DFT results

r2SCAN predicts that Re4TcC3 in Cmcm has a rigidity modulus of 222 GPa and an elastic modulus of 563 GPa.
G0W0 from r²SCAN gives Sr3AlO4F in I4/mcm a calculated G₀W₀ quasiparticle band gap of 7.11 eV.
In the lab, Hg2GeO4 (Fddd) shows a volume of 14.35 Å³/atom (diffraction). r2SCAN predicts that Hg2GeO4 in Fddd has a volume per atom of 14.8 A^3/atom.
BEEF-vdW, on RPBE's structures gives Nb2AlSiAs2(001) surface in P-4m2 (slab: large) an E_ads(H) from BEEF-vdW of 0.03 eV, a ΔE_OH* (BEEF-vdW) of 0.25 eV and a BEEF-vdW adsorption energy difference E_ads(H) − E_ads(OH) of -0.22 eV.
When TiAg (P4/mmm) is measured, the volume is 17.17 Å³/atom (diffraction). r2SCAN predicts that γ-CuTi-type TiAg has a volume per atom of 16.9 A^3/atom.
r2SCAN predicts that Ag2MgHfO4 in C2/c has a volume per atom of 13.5 A^3/atom.
r2SCAN gives Mg9NiAg6 in Pm-3m a volume per atom of 17.9 A^3/atom.
r2SCAN gives SrMg2As2 in P-3m1 a m*_e along the lightest axis of 0.28 m0, an effective electron mass m_n* in the direction of largest mass of 1.88 m0, a CB to CB+1 separation ΔE at the CBM k-point of 2.21 eV, a smallest splitting between the lowest and next conduction bands near the conduction band minimum of 1.34 eV, an abs(E_c↑ − E_c↓) of 0.00 eV and a lowest hole effective mass in any crystal direction of 0.61 m0.
Experiment gives Sr2CaWO6 (P21/c) a band gap of 3.51 eV (double perovskite, powder, optical gap quoted from earlier work). PBE0 predicts that monoclinic Sr2CaWO6 has a calculated band gap of 5.46 eV.
r2SCAN predicts that Lu2RuAl in P4/mmm has a volume per atom of 20.0 A^3/atom.
HSEsol predicts that Cs20As4PoS15F8 in Cm has a magnetic moment of 0.00 μ_B/atom.
r2SCAN predicts that CrZr30TiO15N33 in P1 has a formation energy ΔE_cp relative to the most competing phases of 40 meV atom⁻¹ and an E_coh per atom of 7.03 eV/atom.